DFT results

[PBE0@PBE] trigonal AgBiAsI (112̄0) (P3m1), 8.5 Å film: conduction band minimum below the vacuum level = 4.15 eV
[rSCAN] PbSiC2 (R3m), (11-20) surface, 10.2 Å film: conduction band minimum below the vacuum level = 3.64 eV
[LDA] orthorhombic PbI₂ (lead(II) iodide) (Cmce), 2D sheet, 3 layers: conduction band minimum below the vacuum level = 4.22 eV
[GGA-PBEsol] zinc-blende gallium bismuthide (110), 9.0 Å film: conduction band minimum below the vacuum level = 3.99 eV
[GGA-PBEsol] tetragonal MgC₂ (magnesium acetylide) (I4/mmm), (001) face, 5.6 Å film: conduction band minimum below the vacuum level = 3.60 eV
[GGA-PBEsol] hexagonal WS₂ (tungsten disulphide) (P6₃/mmc), 2D sheet, 2 layers: conduction band minimum below the vacuum level = 3.99 eV; vs observed: WS2 (R3m): electron affinity = 3.62 eV (film, 1 layer, inverse photoemission with UPS)
[HSE06@PBE] rhombohedral ordered Mg₀.₅Zn₀.₅O (112̄0) (R3̄m), 5.9 Å film: conduction band minimum below the vacuum level = 3.37 eV
[r²SCAN] hexagonal BAs (boron arsenide) (P6₃/mmc), 2D sheet, 3 layers: conduction band minimum below the vacuum level = 4.95 eV
[GGA-PBEsol] rock-salt silver(I) iodide (110), 6.3 Å film: conduction band minimum below the vacuum level = 4.81 eV
[GGA-PBEsol] orthorhombic lanthanum scandate (100), 5.8 Å film: conduction band minimum below the vacuum level = 2.01 eV
[PBEsol+D3] Ga2AlPAs2 (P3m1), (11-20) surface, 5.9 Å film: conduction band minimum below the vacuum level = 4.94 eV
[r²SCAN] hexagonal AlInO₃ (101̄0) (P6₃/mmc), 5.6 Å film: conduction band minimum below the vacuum level = 4.09 eV
[HSE06] Cd3SSeTe (P3m1), (11-20) surface, 8.7 Å film: conduction band minimum below the vacuum level = 3.81 eV
[GGA-PBEsol] orthorhombic CdCl₂ (cadmium(II) chloride) (Pnnm), (001) face, 9.7 Å film: conduction band minimum below the vacuum level = 4.89 eV
[GGA-PBE] rhombohedral Y₃AlN₄ (112̄0) (R3̄m), 5.0 Å film: conduction band minimum below the vacuum level = 2.80 eV
[r²SCAN+D3(BJ)] ScCl₃ (scandium(III) chloride), 2D sheet: conduction band minimum below the vacuum level = 4.23 eV